Computed values

At the HSE06 hybrid DFT level, ordered Zn0.8Hg0.2O in I4/m, #87 (remark: doubtful) shows a calculated E_gap of 0.85 eV.

According to HSE06 hybrid DFT, barium zirconate (BaZrO3) in R-3, #148 has a calculated E_gap of 5.88 eV. In experiments on BaZrO3 (Pm-3m), the band gap is 4.97 eV (powder, 295 K, diffuse reflectance).